{"formula": "black phosphorus", "sg": "Cmce, no. 64", "xc": "r²SCAN+rVV10", "mean atomic volume [Å^3/atom]": 19.7, "experiment": "volume = 19.03 Å³/atom (293 K, diffraction)"}